First-principles data

r²SCAN gives tetragonal ordered Ge0.5Si0.5O2 (space group I-4) (remark: doubtful) a hole eff. mass (directional harmonic avg.) of 4.844 mₑ.
GGA-PBE predicts that β-molybdenum digermanide (space group I4/mmm) (-1% biaxial strain in the (001) plane) has a lowest Γ-point phonon frequency excluding acoustic modes (imaginary reported as negative) of 180.5 cm-1.
DFT-LDA predicts that LaYCuS4 (space group I4mm) (at 15 GPa) has an electronic density of states near the Fermi level (within about 0.2 eV) of 0.175 states/eV per atom.
GGA-PBEsol gives hexagonal ordered Ti2In0.5Al0.5N (space group P-6m2) a formation energy per atom of -1.3 eV per atom.
HSE06@PBE predicts that an isolated sheet of GeSb2S4 (remark: doubtful) has an electron affinity χ of 5.6 eV.
GGA-PBEsol predicts that orthorhombic LiC (space group Immm) (remark: doubtful) has a distance from lithium to the furthest atom in its first coordination sphere of 2.551 Å.
GGA-PBEsol predicts that Sn3STe2 (space group P-3m1) (-1% uniaxial strain along [0001]) (remark: without LO-TO splitting) has an ω_max(Γ) of 180 cm-1.
PBE+D3(BJ) gives orthorhombic calcium carbonate (space group Pnma) (-1% biaxial strain in the (010) plane) a calculated minimum direct band gap of 4.741 eV.
GFN1-xTB (tight binding) gives orthorhombic ordered PbS0.25Se0.75 (space group Pmm2) (started as Pmm2) a lowest Γ-point phonon frequency excluding acoustic modes (imaginary reported as negative) of 11.92 cm-1.
PBE+D3(BJ) gives orthorhombic antimony sulphoiodide (space group Pnma) (+1% biaxial strain in the (001) plane) a calculated minimum direct band gap of 1.655 eV. Experimentally, unstrained SbSI (paraelectric, Pnma) has a smallest direct gap of 1.88 eV (along c, 298 K, E parallel to c, absorption edge).
GGA-PBEsol predicts that hexagonal lanthanum lutetium oxide (space group P6_3/mmc) has a hole eff. mass (directional harmonic avg.) of 2.563 mₑ, a Hill shear modulus of 60.21 GPa, an aggregate Young's modulus Y (VRH) of 158.0 GPa, an elastic constant C11 of 231.6 GPa and an elastic constant C12 of 125.2 GPa.
r2SCAN+SOC predicts that TaNb6N7 (space group R-3m) has an electronic density of states near the Fermi level (within about 0.4 eV) of 0.472 states/eV per atom.
MACE-MPA-0 (machine-learned potential) predicts that tetragonal BaNi2As2 (space group I4/mmm) (+2% uniaxial strain along [001]) has an E_strained − E_unstrained of 0.828 meV per atom and a longitudinal stress in uniaxial tension (+) or compression (−) of 0.603 GPa.
r²SCAN gives tetragonal ordered Ba0.5Ca0.5Hf0.5Zr0.5O3 (space group I-4) (+1% biaxial strain in the (100) plane) a cell length c of 8.428 Å, a density of 6.452 g/cm³, a mean NN distance of 2.197 Å, a d_min(Hf–first shell) of 2.078 Å, a distance from hafnium to the furthest atom in its first coordination sphere of 2.095 Å and a relative change in the (100) interplanar spacing of -0.740 %.
GGA-PBEsol gives orthorhombic copper iron tin sulphide (space group Fmm2) (+1.5% uniaxial strain along [100], other dimensions held) a maximum spin magnetic moment on a single atom of 3.008 μB, an E_strained − E_unstrained of 1.521 meV per atom and a longitudinal stress in uniaxial tension (+) or compression (−) of 1.871 GPa.
optB88-vdW predicts that cubic HfIr2 (space group Fd-3m) (remark: without LO-TO splitting) has an ω_max(Γ) of 262 cm-1.
Stillinger-Weber (force field) gives tetragonal ordered Cd0.5Hg0.5Te (space group P-4m2) (at 3 GPa) a lowest Γ-point phonon frequency excluding acoustic modes (imaginary reported as negative) of 64.19 cm-1.
SevenNet-0+D3(BJ) (machine-learned potential) gives cubic sodium metatantalate (space group Pm-3m) (-3% uniaxial strain along [001]) (remark: without LO-TO splitting) an ω_max(Γ) of 688 cm-1.
SevenNet-l3i5+D3(BJ) (machine-learned potential) predicts that rhombohedral BiSbSe3 (space group R3m) has an elastic constant C44 of 23.92 GPa.
GW (G0W0 from PBE) predicts that w-boron nitride (space group P6_3mc) (+3% uniaxial strain along [11-20], other dimensions held) has a calculated minimum direct band gap of 9.803 eV. In experiments on BN (hexagonal layered, P63/mmc), the smallest direct gap is 6.36 eV (film, 300 K, photocurrent excitation spectroscopy).
r²SCAN predicts that Sn2SO5 (space group C2/m) has a formation energy per atom of -1.4 eV per atom.
PBE+D3(BJ) gives hexagonal gallium monosulfide (space group P-6m2) (+3% biaxial strain in the (0001) plane) an E_strained − E_unstrained of 14.59 meV per atom and a mean in-plane stress σ∥ (positive = tensile) of 3.595 GPa.
GGA-PBE predicts that orthorhombic thallium lead triiodide (space group Cmcm) has a me* of 0.37 mₑ.
WC gives hexagonal hafnium(III) nitride (space group P6_3/mmc) a mean atomic volume of 11 Å^3/atom. In experiments on HfN (Fm-3m), the volume is 11.53 Å³/atom (diffraction).
r²SCAN predicts that orthorhombic BiP3Se2Te4 (space group Imm2) (at 6 GPa) has a lattice constant a of 3.893 Å, a unit-cell parameter b of 5.718 Å, a cell length c of 20.95 Å, a density of 6.911 g/cm³, a mean NN distance of 2.754 Å and a d_min(Se–first shell) of 2.712 Å.
CHGNet 0.3.0 (machine-learned potential) gives orthorhombic FeCoPdNi (space group Pmmm) (-3% biaxial strain in the (100) plane) an E_strained − E_unstrained of 4.411 meV per atom and a mean in-plane stress σ∥ (positive = tensile) of -2.178 GPa.
GGA-PBE gives trigonal NbCrCN (space group P3m1) (on the lattice of NbMoCN) (remark: doubtful) an electronic density of states near the Fermi level (within about 0.2 eV) of 0.556 states/eV per atom, an average electron speed at the Fermi level of 2.155 10⁵ m/s, a Drude ħω_p (rms average over x, y and z) of 2.769 eV, a free-carrier plasma energy in the ab plane of 3.056 eV, a c-axis Drude plasma frequency of 2.081 eV and a directionally averaged resistivity–mean free path product of 17.43 10⁻¹⁶ Ω m².
PW91 predicts that tetragonal CsSnClI2 (space group P4/mmm) (at 4 GPa) has a calculated band gap Eg of 0.0 eV.
PET-MAD-S 1.6 (machine-learned potential) predicts that hexagonal AlLi (space group P-6m2) has a lowest Γ-point phonon frequency excluding acoustic modes (imaginary reported as negative) of 203.5 cm-1.
GGA-PBEsol predicts that trigonal VFeC (space group P3m1) (+1.6% uniaxial strain along [0001], other dimensions held) has an electronic density of states near the Fermi level (within about 0.2 eV) of 0.942 states/eV per atom, an average electron speed at the Fermi level of 2.302 10⁵ m/s, a spin polarization P close to the Fermi level of 16.92 %, a maximum spin magnetic moment on a single atom of 1.007 μB, an E_strained − E_unstrained of 2.740 meV per atom and a longitudinal stress in uniaxial tension (+) or compression (−) of 5.711 GPa.
r²SCAN gives rhombohedral yttrium orthochromite (space group R-3c) (-1.5% biaxial strain in the (0001) plane, other dimensions held) a net spin moment of 0.0 μB per atom.
PET-MAD-S 1.6 (machine-learned potential) predicts that YScAlInN4 (space group Cm) (+1.2% uniaxial strain along [001]) has an E_strained − E_unstrained of 0.855 meV per atom and a longitudinal stress in uniaxial tension (+) or compression (−) of 1.881 GPa.